- O$_{3}$Sr$_{4}$ [P$\bar{4}$3m]: MACE-MPA-0+D3(BJ) (machine-learned potential) formation enthalpy -2.34 eV/atom
- lithium aluminum oxide (LiAlO$_{2}$) [I$\bar{4}$2d]: BLYP (remark: doubtful: it includes the strain energy of another functional's geometry) formation enthalpy -2.98 eV/atom; vs measured: LiAlO2 (P41212): formation enthalpy -1190 kJ/mol (298 K, Kubaschewski's thermochemical tables)